Formula; Symmetry; Case; Method; Calculated energy band gap [eV]; experiment
Pd2PtSn; P4/mmm; -3% biaxial strain in the (001) plane; HISS; 0.00; -
cesium dichlorobromide; R-3m; -; HSE06; 3.70; -
RbAg2RhF6; R-3; +1.6% (11-20) biaxial strain; r2SCANh; 3.23; -
ScPO4; P21/c; on the lattice of ScSbO4; PBEsol; 2.21; unstrained ScPO4 (I41/amd): optical gap 7.5 eV (powder, exciton peak in VUV luminescence excitation spectrum)
YFe2Ge2; I4/mmm; -; LDA; 0.00; band gap 0 eV (a metal, no gap)
AuAlSeS; P2; -; sX-LDA; 1.51; -
YAgCuIn; F-43m; -; HISS+SOC; 0.00; -
Sn2PbSiO8; Imm2; -; evGW0@r2SCAN; 2.03; -
Hf8Ag2CuNi; I4/mmm; -; r2SCAN; 0.00; -
IrRh; Pmmn; -; LDA; 0.00; -
boron nitride; Fmm2; +1% (010) biaxial strain; DD-PBE0; 5.20; unstrained BN (hexagonal layered, P63/mmc): band gap 6.08 eV (two-photon excitation spectroscopy)
W4MoC5; Amm2; -; PBEsol; 0.00; -
NaCl-type indium phosphide; -; (110)-plane biaxial strain: +1%, cell clamped out of plane; PBEsol; 0.00; InP (phase not stated): band gap 1.35 eV (p-type layer)
SnCd5Se5Te; P3m1; at the lattice parameters of SnGe5Se5Te; OFR2; 0.00; -
HfSnS2Te2; P3m1; +3% [11-20] uniaxial strain; HISS; 0.00; -
NbV2Mn3Al6; Imm2; -; SCAN+rVV10; 0.35; -